DFT results

Within PBE, ordered GaP0.5Sb0.5 (P3m1, no. 156) is found to have a B_0 of 55 GPa. Within PET-OMAD-S (machine-learned potential), MgZr2N3Br (P4/mmm, no. 123) is found to have a B_0 of 140 GPa. Within LDA, wurtzite gallium arsenide is found to have a B_0 of 73 GPa. Experiment gives GaAs (cubic, F-43m) a bulk modulus of 75 GPa. SnAl7 (P4/mmm) was studied in r2SCAN, where its B_0 equals 78 GPa. zirconium silicate (P-421m, no. 113) was studied in PBE, where its B_0 equals 209 GPa. In the lab, ZrSiO4 (zircon, I41/amd) shows a bulk modulus of 233.3 GPa (293 K, resonant ultrasound spectroscopy). MgZnSiO4 (Imma, no. 74) was studied in MACE-MPA-0 (machine-learned potential), where its B_0 equals 161 GPa. Within SCAN, tantalum (Im-3m, no. 229) is found to have a B_0 of 211 GPa. Experiment gives it a bulk modulus of 200 GPa (298 K, isothermal). Pb3ZrTi2O9 (Cmm2, no. 35) was studied in PBE, where its B_0 equals 59 GPa. TiZrC2 (P4/mmm) (on the lattice of TiTaC2) was studied in SevenNet-0 (machine-learned potential), where its B_0 equals 306 GPa. Ti3CoSi4 (Pm) was studied in MACE-MPA-0 (machine-learned potential), where its B_0 equals 145 GPa. Within PET-MAD-S 1.6 (machine-learned potential), Na4AuBiS4 (C2/m, no. 12) is found to have a B_0 of 32 GPa. Sr3SnTi2O9 (P-3m1, no. 164) was studied in MACE-MPA-0 (machine-learned potential), where its B_0 equals 161 GPa.